compound; space group; system; measured; functional; volume [Å3/atom]
ReMgN3; Cc; -; -; r²SCAN; 18.0
simmonsite (AlLiNa2F6); -; -; volume = 10.63 Å³/atom (293 K, diffraction); PBE0; 10.6
ScBaSiP3; Cmcm; -; -; r²SCAN+rVV10; 22.8
LiMgPdSi; F-43m; -; -; r²SCAN; 14.3
In5Tl4Ho; Cmmm; -; -; r²SCAN; 27.5
SnCrCs2Cl6; I4/mmm; -; -; r²SCAN+rVV10; 29.0
Mg3SrSi; P4/nmm; -; -; r²SCAN; 24.7
PtPdI8; Pmmm; -; -; rev-vdW-DF2; 33.5
PdThAs2; P4/nmm; -; -; r²SCAN; 20.8
Ca2Ba2P2O; I4/mmm; -; -; r²SCAN+rVV10; 25.4
Hg2Cd(TeO3)2; R3; -; -; r²SCAN; 19.6
Zn4Cu3Pd; Im-3m; -; -; r²SCAN; 12.9
Fe3UB2; P6/mmm; -; volume = 11.04 Å³/atom (diffraction); r²SCAN; 10.9
diindium pentatelluride(I); -; -; In2Te5 (C2/c): volume = 35.19 Å³/atom (diffraction); r²SCAN+rVV10; 35.1
Hf2MgN3; R3m; -; -; PBEsol; 12.0
PtTe; R-3m; -; volume = 22.65 Å³/atom (diffraction); rev-vdW-DF2; 24.4
SnMgBaS4; I-4; -; -; r²SCAN; 28.2
CeLi2F6; P-31m; -; -; r²SCAN+rVV10; 11.7
CdAg2GeSe4; I-4; -; -; r²SCAN+rVV10; 26.0
Sn(NH2)I; Immm; -; -; optB86b-vdW; 22.4
spinel zinc aluminum selenide; -; -; ZnAl2Se4 (I-4): volume = 23.58 Å³/atom (diffraction); r²SCAN+rVV10; 21.0
vacancy-ordered double perovskite rubidium hexabromopalladate(IV); -; -; volume = 27.94 Å³/atom (diffraction); r²SCAN+rVV10; 30.4
ZnBiO3; R-3; NM calculation; -; r²SCAN; 13.8
K2Be2O3; I213; -; -; r²SCAN+rVV10; 15.0